{"compound": "brucite MgH2O2", "space_group": "P-3m1", "method": "SevenNet-0+D3(BJ) (machine-learned potential)", "mean atomic volume [Å³ per atom]": 8.1, "lab value": "volume = 8.20 Å³/atom (diffraction)"}